Computed values

At the sX-LDA level, Sc₂SeTe₂ (No. 166) (+1.6% (0001) biaxial strain) shows a theoretical lowest direct band-gap energy E_dir of 1.563 eV.

At the rev-vdW-DF2 level, C₃H₁₂GaN (No. 160) (under 4 GPa) shows a V/N of 7.5 Å^3/atom. As measured, C3H12GaN (R3m) at ambient pressure has a volume of 9.78 Å³/atom (150 K, diffraction).

According to PBEsol, ordered Cu₂Zn₀.₅Cd₀.₅GeSSe₃ (No. 8) (under 4.5 GPa) has a V/N of 20.1 Å^3/atom.

According to HSE06, Cu₃AgO₄ (No. 69) has a theoretical VBM–CBM gap of 0.00 eV.

According to r2SCAN+SOC, FeBr3 (R-3) (remark: not the ground state) has a highest spin magnetic moment among all atomic sites of 3.904 μ_B and a maximum magnitude of the site-projected orbital moment of 0.055 μ_B. As measured, it has an ordered moment of 4.9 μB (single crystal, for Fe, 4.8 K, single-crystal neutron diffraction).

At the PBEsol level, SrMg2Cu (Cmcm) shows a V/N of 24.4 Å^3/atom.

At the r²SCAN level, Cs2PbBr4 (C2/m) (remark: doubtful) shows a CBM effective mass of 0.68 m0.

According to PBEsol, Au2AgCu2Sn2 (C2/m) has a V/N of 17.8 Å^3/atom.

At the HSE06 level, CaAgBi₂ (No. 129) shows a N(E) within ~0.2 eV of EF of 0.433 states/eV per atom.

At the mBEEF level, FrAgCu2S2 (C2/c) (P-1 order) (remark: doubtful: it includes the strain energy of another functional's geometry) shows an E_f of -0.62 eV per atom.

At the mBEEF level, Ti₆Nb₃FeIr₂ (No. 65) shows a net magnetic moment μ of 0.02 μB/atom.

According to SOGGA, Co2PdSe4 (P1) (P1 order) has a N(E) within ~0.4 eV of EF of 0.746 states/eV per atom.

At the PBEsol level, ordered Hg₀.₇₅Mg₀.₂₅S (No. 38) (+3.6% shear deformation between [001] and [010]) (remark: doubtful: the gap is so narrow that the bands may be crossed or inverted) shows a theoretical VBM–CBM gap of 0.07 eV.

At the HSE06 level, Ge₂SnS₂Te (No. 164) shows a theoretical VBM–CBM gap of 0.23 eV.

According to r²SCAN, ordered PbS₀.₄Se₀.₂Te₀.₄ (No. 107) has a lattice parameter along the a axis of 4.422 Å, a length of lattice vector c of 32.05 Å, a density of 7.601 g/cm^3, an average distance from each atom to its closest neighbor of 2.932 Å, a shortest center-to-vertex distance in the Te coordination polyhedron of 3.077 Å and a maximum first-shell bond length around tellurium of 3.573 Å.

According to OFR2, ordered GeS₀.₂₅Te₀.₇₅ (No. 160) (+1% (0001) biaxial strain) has a V/N of 25.7 Å^3/atom.